Simulation summary

HSE06@PBE predicts that β-Ga2O3 has a computed electronic band gap of 3.65 eV. When it is measured, the band gap is 4.6 eV (β).
HSE06@PBE predicts that ordered Cd0.5Hg0.5S in R3m has a computed electronic band gap of 1.07 eV.
DFT-LDA gives a nanosheet of FeOCl-type ZrNBr (1 ML) a computed electronic band gap of 1.77 eV.
DFT-LDA predicts that a nanosheet of CdGeSe2 in R3m (1 ML) has a computed electronic band gap of 0.26 eV.
PBE0 predicts that a ScPO4(100) slab in I-4 (d_slab = 8.6 Å) has a computed electronic band gap of 4.96 eV. Experiment gives bulk ScPO4 (I41/amd) an optical gap of 7.0 eV (single crystal, excitonic).
PBE0@PBE gives tetragonal WO3 in P4/nmm a computed electronic band gap of 2.83 eV. Experimentally, WO3 (P21/c) has a band gap of 2.6 eV (n-type).
DFT-LDA predicts that a Cd3Se2Te(11-20) slab in P3m1 (d_slab = 8.8 Å) has a computed electronic band gap of 1.20 eV.
LAK gives an ordered Ge0.5Si0.5O2(010) slab in Cmmm (d_slab = 12.3 Å) a computed electronic band gap of 2.98 eV.